Relaxed structures from a DFT study of interstitial Ru in MoTe2 (P63/mmc)

They can include metastable forms and reference structures, such as a clean host or a free molecule. Learned potentials proposed many of the starting structures, and made any amorphous part.

A periodic cell (Mo18RuTe36, charge +1, net moment 1 μB), relaxed in HSE06:
55
Lattice="10.6266 0 0 5.3133 9.2029 0 0 0 14.1809" pbc="T T T"
Te 5.43 0.933 1.625
Te 8.973 7.056 1.613
Te 12.306 7.164 1.582
Te 1.949 0.868 1.689
Te 6.984 4.125 1.702
Te 10.506 4.097 1.78
Te 8.826 1.076 1.897
Te 3.414 4.015 1.872
Te 5.285 7.271 1.87
Ru 10.716 0.321 3.531
Mo 3.817 1.73 3.528
Mo 6.933 2.144 3.529
Mo 12.076 2.773 3.529
Mo 5.305 5.109 3.528
Mo 8.659 5.16 3.529
Mo 12.199 5.386 3.53
Mo 7.49 7.999 3.529
Mo 10.635 8.143 3.53
Mo 13.823 8.08 3.53
Te 8.824 1.075 5.163
Te 3.415 4.014 5.185
Te 5.285 7.269 5.191
Te 10.505 4.095 5.277
Te 1.95 0.869 5.371
Te 5.428 0.933 5.433
Te 6.983 4.125 5.354
Te 8.974 7.054 5.445
Te 12.306 7.163 5.478
Te 5.298 5.113 8.847
Te 12.392 5.103 8.85
Te 14.166 8.18 8.848
Te 3.543 2.04 8.851
Te 7.088 2.045 8.854
Te 10.632 2.036 8.851
Te 8.848 5.1 8.853
Te 7.081 8.165 8.854
Te 10.624 8.176 8.862
Mo 1.78 1.015 10.62
Mo 5.319 1.028 10.62
Mo 8.864 1.022 10.62
Mo 3.539 4.088 10.62
Mo 7.076 4.095 10.621
Mo 10.628 4.085 10.621
Mo 8.855 7.147 10.62
Mo 5.307 7.158 10.62
Mo 12.406 7.153 10.62
Te 3.544 2.041 12.389
Te 7.088 2.045 12.387
Te 10.632 2.035 12.389
Te 5.298 5.113 12.393
Te 8.848 5.099 12.388
Te 12.393 5.103 12.39
Te 7.081 8.165 12.385
Te 10.625 8.174 12.378
Te 14.166 8.179 12.392

A periodic cell (Mo18RuTe36, net moment 2 μB), relaxed in HSE06:
55
Lattice="10.6266 0 0 5.3133 9.2029 0 0 0 14.1809" pbc="T T T"
Te 5.429 0.946 1.625
Te 8.986 7.049 1.649
Te 12.312 7.168 1.58
Te 1.962 0.857 1.696
Te 6.989 4.138 1.724
Te 10.515 4.069 1.758
Te 8.81 1.069 1.894
Te 3.4 4.024 1.875
Te 5.293 7.269 1.871
Ru 10.702 0.398 3.533
Mo 3.81 1.753 3.528
Mo 6.929 2.139 3.529
Mo 12.064 2.777 3.53
Mo 5.284 5.119 3.528
Mo 8.728 5.124 3.529
Mo 12.159 5.392 3.53
Mo 7.439 7.996 3.529
Mo 13.83 8.054 3.53
Mo 10.66 8.158 3.529
Te 8.807 1.07 5.168
Te 3.4 4.024 5.182
Te 5.293 7.27 5.189
Te 6.988 4.138 5.333
Te 10.514 4.069 5.299
Te 1.964 0.858 5.365
Te 5.427 0.946 5.433
Te 8.986 7.049 5.408
Te 12.311 7.167 5.479
Te 5.299 5.111 8.845
Te 12.392 5.102 8.849
Te 14.166 8.179 8.847
Te 3.543 2.039 8.851
Te 7.088 2.045 8.852
Te 10.632 2.033 8.85
Te 8.849 5.098 8.851
Te 7.083 8.162 8.853
Te 10.625 8.175 8.859
Mo 1.78 1.013 10.62
Mo 5.319 1.027 10.62
Mo 8.863 1.021 10.62
Mo 3.538 4.087 10.62
Mo 7.077 4.094 10.62
Mo 10.627 4.083 10.62
Mo 8.857 7.145 10.62
Mo 5.308 7.156 10.62
Mo 12.405 7.153 10.619
Te 3.543 2.039 12.39
Te 7.089 2.044 12.389
Te 10.632 2.033 12.39
Te 5.298 5.111 12.394
Te 8.849 5.097 12.39
Te 12.392 5.103 12.39
Te 7.082 8.162 12.387
Te 10.625 8.173 12.381
Te 14.166 8.178 12.392

A periodic cell (Mo18RuTe36, charge -1, net moment 1 μB), relaxed in HSE06:
55
Lattice="10.6266 0 0 5.3133 9.2029 0 0 0 14.1809" pbc="T T T"
Te 12.334 7.183 1.597
Te 1.996 0.807 1.667
Te 5.417 0.954 1.654
Te 7.003 4.107 1.728
Te 10.526 4.089 1.735
Te 8.963 7.055 1.687
Te 8.815 1.05 1.834
Te 3.398 4.041 1.878
Te 5.283 7.229 1.868
Ru 10.713 0.695 3.537
Mo 3.767 1.8 3.529
Mo 6.962 2.112 3.53
Mo 11.979 2.741 3.533
Mo 5.293 5.097 3.529
Mo 8.74 5.109 3.531
Mo 12.165 5.392 3.531
Mo 7.346 8.02 3.529
Mo 13.882 8.082 3.529
Mo 10.679 8.153 3.529
Te 8.81 1.051 5.232
Te 3.4 4.042 5.183
Te 5.283 7.232 5.19
Te 7.002 4.108 5.331
Te 10.526 4.09 5.327
Te 2.001 0.808 5.397
Te 5.416 0.953 5.405
Te 8.964 7.056 5.372
Te 12.333 7.184 5.463
Te 3.544 2.035 8.849
Te 10.633 2.028 8.846
Te 5.299 5.103 8.84
Te 8.848 5.094 8.848
Te 12.393 5.1 8.847
Te 14.166 8.173 8.844
Te 7.087 2.038 8.851
Te 7.081 8.155 8.851
Te 10.622 8.17 8.853
Mo 1.78 1.007 10.619
Mo 5.318 1.019 10.62
Mo 8.864 1.015 10.618
Mo 3.541 4.083 10.62
Mo 7.076 4.088 10.62
Mo 10.627 4.078 10.618
Mo 5.307 7.146 10.618
Mo 8.857 7.14 10.62
Mo 12.402 7.151 10.618
Te 3.544 2.035 12.391
Te 7.088 2.037 12.389
Te 10.633 2.028 12.39
Te 5.299 5.104 12.397
Te 8.849 5.092 12.39
Te 12.392 5.1 12.389
Te 7.081 8.155 12.387
Te 10.623 8.168 12.386
Te 14.167 8.172 12.392

A periodic cell (Mo18RuTe36, charge -2), relaxed in HSE06:
55
Lattice="10.6266 0 0 5.3133 9.2029 0 0 0 14.1809" pbc="T T T"
Te 12.352 7.181 1.588
Te 1.991 0.805 1.666
Te 5.428 0.959 1.657
Te 6.983 4.123 1.747
Te 10.513 4.078 1.743
Te 8.979 7.059 1.698
Te 8.821 1.057 1.84
Te 3.38 4.032 1.868
Te 5.301 7.215 1.871
Ru 10.723 0.718 3.534
Mo 3.761 1.806 3.528
Mo 6.96 2.121 3.529
Mo 11.973 2.74 3.533
Mo 5.244 5.1 3.529
Mo 8.74 5.103 3.529
Mo 12.162 5.403 3.53
Mo 7.347 8.026 3.528
Mo 13.893 8.044 3.529
Mo 10.706 8.156 3.529
Te 8.818 1.059 5.22
Te 3.381 4.034 5.192
Te 5.301 7.219 5.186
Te 6.982 4.124 5.311
Te 10.511 4.081 5.319
Te 1.994 0.805 5.397
Te 5.427 0.959 5.401
Te 8.978 7.06 5.359
Te 12.35 7.183 5.471
Te 7.087 2.038 8.849
Te 10.632 2.029 8.843
Te 5.299 5.102 8.836
Te 8.846 5.093 8.848
Te 12.392 5.099 8.845
Te 7.082 8.154 8.849
Te 14.168 8.173 8.842
Te 3.545 2.034 8.85
Te 10.624 8.17 8.851
Mo 1.777 1.007 10.619
Mo 5.321 1.016 10.622
Mo 8.865 1.017 10.619
Mo 3.54 4.085 10.62
Mo 7.072 4.087 10.621
Mo 10.626 4.077 10.619
Mo 5.308 7.142 10.619
Mo 8.859 7.141 10.62
Mo 12.401 7.149 10.618
Te 3.544 2.034 12.391
Te 7.09 2.038 12.394
Te 10.632 2.029 12.393
Te 5.297 5.104 12.402
Te 8.848 5.092 12.393
Te 12.39 5.1 12.393
Te 7.081 8.155 12.39
Te 10.625 8.166 12.39
Te 14.168 8.171 12.394

A periodic cell (Mo18RuTe36, charge +2, net moment 2 μB), relaxed in HSE06:
55
Lattice="10.6266 0 0 5.3133 9.2029 0 0 0 14.1809" pbc="T T T"
Te 10.623 4.226 1.609
Te 8.961 7.085 1.605
Te 12.309 7.1 1.597
Te 7.102 4.104 1.719
Te 1.785 1.032 1.8
Te 5.324 1.006 1.779
Te 8.848 1.042 1.795
Te 3.535 4.108 1.759
Te 5.323 7.141 1.8
Ru 10.627 0.004 3.528
Mo 3.573 2.078 3.529
Mo 7.061 2.104 3.528
Mo 10.623 2.48 3.53
Mo 5.339 5.053 3.529
Mo 8.863 5.119 3.529
Mo 12.354 5.155 3.53
Mo 7.453 7.959 3.527
Mo 13.801 7.97 3.528
Mo 10.638 8.086 3.527
Te 1.786 1.03 5.257
Te 5.324 1.004 5.276
Te 8.847 1.041 5.26
Te 3.537 4.107 5.3
Te 7.103 4.103 5.339
Te 5.323 7.142 5.259
Te 10.623 4.225 5.45
Te 8.961 7.085 5.451
Te 12.31 7.101 5.46
Te 3.541 2.043 8.849
Te 5.312 5.112 8.849
Te 7.083 2.043 8.851
Te 10.625 2.045 8.854
Te 8.85 5.11 8.86
Te 12.401 5.11 8.858
Te 7.083 8.181 8.853
Te 10.626 8.185 8.858
Te 14.168 8.181 8.854
Mo 1.776 1.028 10.621
Mo 5.315 1.031 10.622
Mo 8.858 1.028 10.622
Mo 3.55 4.089 10.62
Mo 7.083 4.091 10.621
Mo 10.631 4.091 10.621
Mo 5.317 7.161 10.62
Mo 8.858 7.164 10.621
Mo 12.403 7.164 10.621
Te 3.54 2.044 12.394
Te 7.082 2.044 12.393
Te 10.626 2.044 12.39
Te 5.311 5.113 12.391
Te 8.851 5.109 12.382
Te 12.402 5.109 12.383
Te 7.083 8.18 12.387
Te 10.626 8.184 12.385
Te 14.169 8.18 12.388

A periodic cell (Mo18RuTe36, charge -1, net moment 3 μB), relaxed in HSE06 with forces of up to 0.24 eV/Å left:
55
Lattice="10.6266 0 0 5.3133 9.2029 0 0 0 14.1809" pbc="T T T"
Te 5.372 0.92 1.607
Te 8.939 7.108 1.647
Te 12.338 7.189 1.593
Te 1.971 0.817 1.669
Te 10.551 4.116 1.718
Te 8.807 1.038 1.805
Te 7.075 4.062 1.803
Te 3.417 4.04 1.866
Te 5.271 7.204 1.859
Ru 10.687 0.755 3.535
Mo 3.756 1.8 3.529
Mo 6.893 1.936 3.529
Mo 11.968 2.763 3.532
Mo 5.275 5.088 3.53
Mo 8.857 5.247 3.53
Mo 12.21 5.402 3.532
Mo 7.312 8.038 3.53
Mo 10.668 8.149 3.53
Mo 13.871 8.092 3.53
Te 3.419 4.04 5.196
Te 5.271 7.206 5.202
Te 8.804 1.04 5.257
Te 7.076 4.062 5.255
Te 10.55 4.118 5.343
Te 1.974 0.818 5.395
Te 8.941 7.109 5.412
Te 5.371 0.921 5.452
Te 12.338 7.191 5.467
Te 3.543 2.035 8.849
Te 7.086 2.037 8.85
Te 10.632 2.029 8.848
Te 5.304 5.099 8.838
Te 8.849 5.093 8.848
Te 12.395 5.099 8.848
Te 14.168 8.171 8.845
Te 7.08 8.155 8.85
Te 10.622 8.167 8.854
Mo 1.779 1.006 10.619
Mo 5.318 1.018 10.619
Mo 8.863 1.014 10.619
Mo 3.543 4.083 10.619
Mo 7.078 4.085 10.62
Mo 10.629 4.08 10.619
Mo 5.309 7.142 10.618
Mo 8.855 7.139 10.619
Mo 12.403 7.149 10.618
Te 3.543 2.034 12.39
Te 7.087 2.035 12.39
Te 10.632 2.029 12.389
Te 5.303 5.101 12.399
Te 8.849 5.093 12.391
Te 12.395 5.1 12.39
Te 7.079 8.155 12.387
Te 10.624 8.166 12.384
Te 14.168 8.17 12.391

A periodic cell (Mo18RuTe36, charge -1, net moment 1 μB), relaxed in HSE06 with forces of up to 0.12 eV/Å left:
55
Lattice="10.6266 0 0 5.3133 9.2029 0 0 0 14.1809" pbc="T T T"
Te 5.401 0.943 1.648
Te 12.334 7.184 1.593
Te 1.978 0.812 1.667
Te 10.546 4.118 1.718
Te 8.951 7.079 1.677
Te 8.802 1.016 1.812
Te 7.029 4.09 1.754
Te 3.407 4.039 1.872
Te 5.277 7.21 1.858
Ru 10.697 0.743 3.535
Mo 3.76 1.799 3.529
Mo 6.965 2.057 3.529
Mo 11.973 2.762 3.532
Mo 5.29 5.101 3.529
Mo 8.785 5.154 3.53
Mo 12.187 5.402 3.531
Mo 7.325 8.033 3.529
Mo 10.666 8.145 3.529
Mo 13.891 8.078 3.529
Te 3.409 4.039 5.188
Te 5.277 7.211 5.201
Te 8.798 1.017 5.25
Te 7.029 4.09 5.305
Te 10.545 4.12 5.343
Te 1.981 0.813 5.395
Te 5.4 0.942 5.411
Te 8.951 7.08 5.381
Te 12.334 7.184 5.465
Te 3.544 2.034 8.849
Te 7.087 2.037 8.85
Te 10.632 2.029 8.846
Te 5.303 5.101 8.839
Te 8.849 5.094 8.848
Te 12.395 5.099 8.847
Te 14.166 8.17 8.845
Te 7.08 8.156 8.85
Te 10.623 8.169 8.854
Mo 1.778 1.007 10.619
Mo 5.318 1.018 10.62
Mo 8.862 1.014 10.619
Mo 3.542 4.082 10.62
Mo 7.077 4.086 10.621
Mo 10.627 4.079 10.619
Mo 5.308 7.143 10.618
Mo 8.856 7.14 10.62
Mo 12.402 7.148 10.619
Te 3.544 2.034 12.391
Te 7.088 2.036 12.391
Te 10.632 2.029 12.392
Te 5.303 5.102 12.4
Te 8.85 5.094 12.392
Te 12.394 5.099 12.391
Te 7.08 8.156 12.388
Te 10.623 8.167 12.385
Te 14.167 8.17 12.392

A periodic cell (Mo18RuTe36, charge +2), relaxed in DD-RSH-CAM:
55
Lattice="10.6266 0 0 5.3133 9.2029 0 0 0 14.1809" pbc="T T T"
Te 5.415 0.935 1.61
Te 8.996 7.05 1.591
Te 12.306 7.16 1.572
Te 1.931 0.856 1.687
Te 6.983 4.137 1.691
Te 10.498 4.088 1.762
Te 8.823 1.095 1.922
Te 3.417 4.016 1.869
Te 5.298 7.284 1.856
Ru 10.718 0.25 3.531
Mo 3.806 1.723 3.527
Mo 6.909 2.157 3.528
Mo 12.076 2.775 3.529
Mo 5.306 5.123 3.528
Mo 8.661 5.165 3.529
Mo 12.197 5.376 3.529
Mo 7.545 7.995 3.528
Mo 10.639 8.148 3.529
Mo 13.816 8.073 3.53
Te 8.82 1.094 5.138
Te 3.418 4.015 5.186
Te 5.299 7.284 5.205
Te 10.497 4.086 5.293
Te 1.931 0.857 5.372
Te 5.414 0.934 5.447
Te 6.982 4.136 5.365
Te 8.996 7.049 5.465
Te 12.305 7.158 5.487
Te 3.542 2.041 8.848
Te 10.63 2.035 8.849
Te 5.297 5.117 8.842
Te 12.393 5.106 8.848
Te 14.166 8.181 8.845
Te 7.087 2.047 8.85
Te 8.847 5.102 8.853
Te 7.081 8.163 8.852
Te 10.626 8.177 8.859
Mo 1.778 1.015 10.621
Mo 5.32 1.029 10.62
Mo 8.864 1.022 10.622
Mo 3.541 4.091 10.62
Mo 7.073 4.099 10.621
Mo 10.629 4.085 10.622
Mo 8.857 7.149 10.621
Mo 5.307 7.159 10.621
Mo 12.407 7.156 10.621
Te 3.544 2.041 12.392
Te 7.087 2.045 12.392
Te 10.631 2.033 12.395
Te 5.297 5.116 12.399
Te 8.847 5.1 12.389
Te 12.394 5.105 12.392
Te 7.081 8.163 12.389
Te 10.626 8.175 12.383
Te 14.166 8.18 12.397

A periodic cell (Mo18RuTe36, charge +2), relaxed in DD-RSH-CAM with forces of up to 0.14 eV/Å left:
55
Lattice="10.6266 0 0 5.3133 9.2029 0 0 0 14.1809" pbc="T T T"
Te 5.428 0.935 1.618
Te 8.97 7.061 1.605
Te 12.308 7.163 1.575
Te 1.95 0.871 1.683
Te 6.988 4.121 1.695
Te 10.506 4.1 1.771
Te 8.828 1.07 1.895
Te 3.416 4.015 1.872
Te 5.283 7.266 1.87
Ru 10.713 0.316 3.533
Mo 3.817 1.727 3.528
Mo 6.933 2.141 3.53
Mo 12.073 2.771 3.53
Mo 5.312 5.108 3.527
Mo 8.663 5.163 3.529
Mo 12.195 5.384 3.528
Mo 7.492 8.001 3.53
Mo 10.633 8.147 3.529
Mo 13.823 8.07 3.53
Te 8.824 1.071 5.165
Te 3.416 4.016 5.184
Te 5.282 7.268 5.192
Te 10.502 4.1 5.286
Te 1.949 0.876 5.379
Te 5.427 0.936 5.44
Te 6.986 4.125 5.361
Te 8.974 7.063 5.453
Te 12.306 7.164 5.483
Te 3.541 2.043 8.849
Te 10.63 2.039 8.847
Te 5.297 5.116 8.844
Te 12.392 5.104 8.847
Te 14.165 8.18 8.844
Te 7.086 2.049 8.853
Te 8.845 5.101 8.851
Te 7.08 8.168 8.852
Te 10.623 8.181 8.861
Mo 1.777 1.016 10.62
Mo 5.32 1.031 10.622
Mo 8.868 1.02 10.619
Mo 3.541 4.088 10.621
Mo 7.073 4.097 10.622
Mo 10.627 4.086 10.62
Mo 8.858 7.146 10.62
Mo 5.309 7.16 10.62
Mo 12.404 7.153 10.618
Te 3.543 2.037 12.393
Te 7.09 2.04 12.389
Te 10.632 2.033 12.393
Te 5.298 5.112 12.397
Te 8.85 5.096 12.39
Te 12.393 5.1 12.391
Te 7.083 8.162 12.387
Te 10.627 8.171 12.379
Te 14.167 8.174 12.394

A periodic cell (Mo18RuTe36, charge +1, net moment 1 μB), relaxed in DD-RSH-CAM with forces of up to 0.14 eV/Å left:
55
Lattice="10.6266 0 0 5.3133 9.2029 0 0 0 14.1809" pbc="T T T"
Te 5.429 0.933 1.619
Te 8.972 7.057 1.605
Te 12.309 7.164 1.578
Te 1.951 0.868 1.682
Te 6.984 4.125 1.696
Te 10.504 4.097 1.774
Te 8.825 1.079 1.892
Te 3.416 4.016 1.868
Te 5.287 7.267 1.864
Ru 10.715 0.328 3.532
Mo 3.816 1.73 3.528
Mo 6.933 2.144 3.529
Mo 12.075 2.774 3.529
Mo 5.306 5.109 3.528
Mo 8.658 5.162 3.529
Mo 12.199 5.385 3.53
Mo 7.487 8 3.529
Mo 10.633 8.143 3.53
Mo 13.827 8.08 3.53
Te 8.823 1.078 5.168
Te 3.418 4.016 5.189
Te 5.286 7.264 5.197
Te 10.503 4.095 5.283
Te 1.951 0.869 5.378
Te 5.427 0.933 5.439
Te 6.983 4.124 5.361
Te 8.973 7.056 5.453
Te 12.308 7.162 5.481
Te 3.543 2.04 8.847
Te 7.089 2.045 8.85
Te 10.632 2.035 8.847
Te 5.298 5.113 8.842
Te 8.847 5.099 8.85
Te 12.392 5.103 8.845
Te 7.081 8.164 8.85
Te 14.165 8.18 8.843
Te 10.624 8.175 8.859
Mo 1.78 1.015 10.62
Mo 5.319 1.029 10.62
Mo 8.865 1.022 10.621
Mo 3.539 4.088 10.62
Mo 7.076 4.096 10.621
Mo 10.628 4.085 10.621
Mo 8.855 7.146 10.62
Mo 5.307 7.158 10.62
Mo 12.407 7.153 10.62
Te 3.543 2.041 12.394
Te 7.088 2.044 12.392
Te 10.632 2.035 12.394
Te 5.297 5.113 12.398
Te 8.847 5.098 12.392
Te 12.393 5.103 12.394
Te 7.081 8.164 12.389
Te 10.624 8.173 12.381
Te 14.166 8.179 12.396

A periodic cell (Mo18RuTe36, net moment 2 μB), relaxed in DD-RSH-CAM with forces of up to 0.14 eV/Å left:
55
Lattice="10.6266 0 0 5.3133 9.2029 0 0 0 14.1809" pbc="T T T"
Te 5.427 0.945 1.617
Te 8.983 7.052 1.642
Te 12.314 7.168 1.576
Te 1.962 0.858 1.688
Te 6.992 4.135 1.719
Te 10.514 4.069 1.752
Te 8.81 1.072 1.887
Te 3.403 4.024 1.871
Te 5.292 7.265 1.865
Ru 10.699 0.404 3.534
Mo 3.808 1.752 3.527
Mo 6.927 2.134 3.529
Mo 12.066 2.779 3.53
Mo 5.287 5.117 3.528
Mo 8.731 5.13 3.529
Mo 12.161 5.39 3.53
Mo 7.435 8 3.529
Mo 13.832 8.056 3.53
Mo 10.657 8.156 3.529
Te 8.807 1.073 5.175
Te 3.404 4.025 5.186
Te 5.292 7.265 5.195
Te 6.99 4.135 5.339
Te 10.513 4.068 5.306
Te 1.963 0.859 5.373
Te 5.425 0.945 5.44
Te 8.983 7.052 5.416
Te 12.313 7.167 5.483
Te 3.543 2.039 8.847
Te 7.089 2.045 8.848
Te 10.632 2.033 8.846
Te 5.298 5.111 8.841
Te 8.849 5.098 8.847
Te 12.392 5.102 8.845
Te 7.083 8.161 8.848
Te 14.166 8.179 8.842
Te 10.624 8.175 8.856
Mo 1.78 1.012 10.62
Mo 5.32 1.028 10.62
Mo 8.864 1.02 10.62
Mo 3.539 4.087 10.62
Mo 7.076 4.094 10.621
Mo 10.627 4.083 10.62
Mo 8.857 7.144 10.621
Mo 5.308 7.156 10.62
Mo 12.406 7.153 10.619
Te 3.543 2.039 12.394
Te 7.089 2.044 12.393
Te 10.632 2.032 12.394
Te 5.297 5.111 12.399
Te 8.848 5.097 12.394
Te 12.392 5.102 12.394
Te 7.082 8.162 12.391
Te 10.625 8.173 12.384
Te 14.166 8.178 12.397

A periodic cell (Mo18RuTe36, charge -1, net moment 1 μB), relaxed in DD-RSH-CAM:
55
Lattice="10.6266 0 0 5.3133 9.2029 0 0 0 14.1809" pbc="T T T"
Te 5.415 0.952 1.648
Te 12.334 7.183 1.592
Te 1.992 0.81 1.66
Te 7.006 4.104 1.722
Te 10.527 4.086 1.726
Te 8.96 7.058 1.678
Te 8.818 1.052 1.827
Te 3.403 4.041 1.875
Te 5.281 7.229 1.866
Ru 10.712 0.701 3.537
Mo 3.764 1.797 3.529
Mo 6.962 2.105 3.53
Mo 11.981 2.744 3.533
Mo 5.299 5.095 3.529
Mo 8.745 5.114 3.531
Mo 12.165 5.39 3.531
Mo 7.343 8.022 3.529
Mo 13.88 8.086 3.529
Mo 10.676 8.15 3.529
Te 8.813 1.053 5.239
Te 3.404 4.042 5.185
Te 5.281 7.232 5.193
Te 7.005 4.104 5.338
Te 10.526 4.087 5.336
Te 1.996 0.811 5.404
Te 5.414 0.951 5.411
Te 8.961 7.059 5.38
Te 12.333 7.184 5.467
Te 3.544 2.035 8.845
Te 7.087 2.038 8.847
Te 10.633 2.028 8.842
Te 5.299 5.103 8.835
Te 8.848 5.093 8.845
Te 12.393 5.1 8.843
Te 7.081 8.154 8.847
Te 10.622 8.17 8.849
Te 14.166 8.172 8.839
Mo 1.78 1.007 10.619
Mo 5.318 1.02 10.62
Mo 8.865 1.015 10.619
Mo 3.541 4.083 10.62
Mo 7.075 4.088 10.62
Mo 10.627 4.078 10.618
Mo 5.307 7.145 10.618
Mo 8.857 7.14 10.62
Mo 12.402 7.151 10.618
Te 3.543 2.034 12.395
Te 7.088 2.037 12.393
Te 10.633 2.028 12.394
Te 5.299 5.104 12.402
Te 8.849 5.092 12.394
Te 12.392 5.1 12.393
Te 7.08 8.155 12.391
Te 10.623 8.168 12.389
Te 14.167 8.172 12.396

A periodic cell (Mo18RuTe36, charge -2), relaxed in DD-RSH-CAM:
55
Lattice="10.6266 0 0 5.3133 9.2029 0 0 0 14.1809" pbc="T T T"
Te 12.353 7.18 1.583
Te 1.989 0.808 1.659
Te 5.429 0.957 1.652
Te 6.985 4.122 1.741
Te 10.509 4.075 1.739
Te 8.977 7.063 1.688
Te 8.824 1.056 1.831
Te 3.383 4.032 1.864
Te 5.3 7.215 1.869
Ru 10.722 0.722 3.534
Mo 3.76 1.805 3.528
Mo 6.965 2.119 3.529
Mo 11.976 2.741 3.534
Mo 5.247 5.098 3.53
Mo 8.737 5.11 3.529
Mo 12.161 5.401 3.531
Mo 7.348 8.031 3.528
Mo 13.89 8.045 3.529
Mo 10.705 8.154 3.529
Te 8.821 1.059 5.228
Te 3.384 4.034 5.196
Te 5.3 7.22 5.188
Te 6.984 4.122 5.316
Te 10.507 4.078 5.323
Te 1.992 0.808 5.404
Te 5.428 0.957 5.405
Te 8.976 7.063 5.367
Te 12.351 7.182 5.476
Te 3.545 2.034 8.847
Te 7.087 2.037 8.846
Te 10.632 2.029 8.839
Te 5.299 5.102 8.831
Te 8.845 5.093 8.844
Te 12.391 5.099 8.841
Te 7.082 8.153 8.846
Te 10.624 8.17 8.847
Te 14.169 8.173 8.837
Mo 1.777 1.006 10.618
Mo 5.322 1.016 10.622
Mo 8.865 1.017 10.62
Mo 3.54 4.086 10.62
Mo 7.07 4.087 10.621
Mo 10.626 4.077 10.619
Mo 5.308 7.142 10.618
Mo 8.859 7.141 10.62
Mo 12.402 7.149 10.618
Te 3.543 2.034 12.395
Te 7.09 2.038 12.398
Te 10.632 2.029 12.397
Te 5.296 5.105 12.408
Te 8.847 5.091 12.397
Te 12.389 5.1 12.397
Te 7.08 8.155 12.394
Te 10.626 8.166 12.393
Te 14.168 8.171 12.399

A periodic cell (Mo18RuTe36, charge -2), relaxed in DD-RSH-CAM:
55
Lattice="10.6266 0 0 5.3133 9.2029 0 0 0 14.1809" pbc="T T T"
Te 5.398 0.953 1.624
Te 12.341 7.189 1.584
Te 1.97 0.812 1.661
Te 10.53 4.092 1.71
Te 8.961 7.087 1.671
Te 8.818 1.036 1.811
Te 7.038 4.091 1.751
Te 3.39 4.043 1.873
Te 5.29 7.199 1.865
Ru 10.706 0.747 3.534
Mo 3.757 1.802 3.528
Mo 6.934 2.026 3.529
Mo 11.977 2.76 3.533
Mo 5.294 5.073 3.529
Mo 8.807 5.167 3.529
Mo 12.15 5.414 3.53
Mo 7.331 8.038 3.529
Mo 13.879 8.055 3.53
Mo 10.691 8.172 3.529
Te 3.392 4.045 5.186
Te 5.289 7.201 5.194
Te 8.815 1.038 5.251
Te 7.037 4.091 5.305
Te 1.972 0.812 5.401
Te 5.396 0.953 5.434
Te 10.528 4.094 5.351
Te 8.962 7.088 5.386
Te 12.34 7.189 5.475
Te 3.545 2.034 8.845
Te 7.088 2.037 8.845
Te 10.632 2.029 8.84
Te 5.301 5.101 8.831
Te 8.848 5.092 8.844
Te 12.392 5.098 8.841
Te 7.081 8.154 8.844
Te 10.623 8.17 8.848
Te 14.168 8.172 8.836
Mo 1.777 1.006 10.619
Mo 5.32 1.017 10.621
Mo 8.864 1.014 10.619
Mo 3.542 4.084 10.62
Mo 7.073 4.086 10.621
Mo 10.627 4.077 10.62
Mo 5.308 7.142 10.619
Mo 8.857 7.14 10.62
Mo 12.401 7.148 10.617
Te 3.544 2.034 12.396
Te 7.09 2.037 12.398
Te 10.632 2.027 12.398
Te 5.3 5.104 12.408
Te 8.848 5.092 12.398
Te 12.392 5.099 12.397
Te 7.08 8.154 12.395
Te 10.625 8.167 12.391
Te 14.167 8.17 12.399

A periodic cell (Mo18RuTe36, charge +2, net moment 2 μB), relaxed in DD-RSH-CAM:
55
Lattice="10.6266 0 0 5.3133 9.2029 0 0 0 14.1809" pbc="T T T"
Te 10.623 4.224 1.603
Te 8.959 7.087 1.6
Te 12.312 7.102 1.591
Te 7.102 4.104 1.713
Te 1.788 1.034 1.793
Te 5.324 1.006 1.775
Te 8.845 1.044 1.787
Te 3.535 4.109 1.755
Te 5.322 7.138 1.793
Ru 10.627 0.004 3.528
Mo 3.572 2.078 3.529
Mo 7.062 2.104 3.528
Mo 10.622 2.477 3.531
Mo 5.339 5.054 3.529
Mo 8.863 5.119 3.529
Mo 12.354 5.156 3.53
Mo 7.45 7.96 3.527
Mo 13.803 7.971 3.528
Mo 10.638 8.085 3.527
Te 1.789 1.033 5.263
Te 5.324 1.004 5.279
Te 8.844 1.043 5.267
Te 3.537 4.108 5.304
Te 7.103 4.103 5.344
Te 5.323 7.138 5.266
Te 10.624 4.223 5.455
Te 8.959 7.086 5.456
Te 12.313 7.102 5.466
Te 3.54 2.042 8.844
Te 7.083 2.042 8.847
Te 10.625 2.044 8.85
Te 5.311 5.112 8.845
Te 7.083 8.181 8.848
Te 14.167 8.181 8.85
Te 8.85 5.11 8.856
Te 12.401 5.109 8.854
Te 10.625 8.185 8.854
Mo 1.776 1.028 10.621
Mo 5.315 1.032 10.622
Mo 8.858 1.028 10.623
Mo 3.551 4.089 10.62
Mo 7.083 4.091 10.621
Mo 10.631 4.09 10.621
Mo 5.317 7.161 10.619
Mo 8.857 7.164 10.621
Mo 12.404 7.164 10.621
Te 3.54 2.044 12.399
Te 7.082 2.044 12.398
Te 10.626 2.043 12.395
Te 5.311 5.113 12.395
Te 8.85 5.109 12.386
Te 12.402 5.109 12.386
Te 7.082 8.18 12.392
Te 10.625 8.184 12.389
Te 14.169 8.179 12.392
